Simulation summary

Task: estimate the r²SCAN result for CaS3 (101) (P-421m, No. 113).
Answer: surface energy 0.32 J/m2

Task: estimate the r²SCAN result for the (100) surface of Ag2GeSe2S (Cmc21).
Answer: surface energy 0.13 J/m2

Q: What does RPA, on RPBE's structures give for V2ZnC MAX phase (0001)?
A: The adsorption energy of CO in the RPA is -1.95 eV.

Q: What does r²SCAN give for the (010) surface of Mg2Rh3Si (Cmmm)?
A: The surface energy is 1.62 J/m2.

Task: estimate the r²SCAN result for Sr8Hf7VN16 (010) (C2/m, No. 12).
Answer: ionization energy 2.55 eV

Task: estimate the r²SCAN result for AuSn2 (Pbca, No. 61).
Answer: surface energy of the lowest termination of the easiest face 0.50 J/m² and work function of the lowest termination of the easiest face 4.35 eV

Task: estimate the r²SCAN result for Pr2NbO4(AsO4) (I-4m2, No. 119) (remark: 4f levels left out).
Answer: computed band gap 4.88 eV

Q: What does r²SCAN give for Zn2AlO2N (Cc)?
A: The bulk modulus is 166 GPa.

Task: estimate the r²SCAN result for Sr3Ga2O6 (R-3, No. 148).
Answer: net moment 0.00 μB/atom

Task: estimate the r²SCAN result for Ta4Nb8O28BrF3 (001) (Cmmm, No. 65).
Answer: surface energy 0.77 J/m2

Q: What does r²SCANh give for Cd8Be8O15S (C2)?
A: The volume is 10.7 Å³/atom.

Task: estimate the HSE result for Li5TiP3 (P21/c, No. 14).
Answer: computed least direct gap 1.83 eV, density 1.93 g/cm³ and energy above competing phases 8 meV/atom

Q: What does r²SCAN give for CaZr2N3 (102) (Pnma, No. 62)?
A: The surface energy is 1.30 J/m2.

Task: estimate the r²SCAN+rVV10 result for Ba3Sr4O7 (Immm, No. 71).
Answer: energy of formation -2.92 eV/atom

In the lab, Cd2SiO4 (Fddd) shows a bulk modulus of 119.2 GPa (single crystal, 298 K, single-crystal X-ray diffraction in a diamond-anvil cell to 9.51 GPa).
Task: estimate the r²SCAN+rVV10 result for Cd2SiO4 (Pnma, No. 62).
Answer: bulk modulus 63 GPa

Q: What does r²SCAN give for CaLaNi (Cmcm)?
A: The energy of formation is -0.17 eV/atom.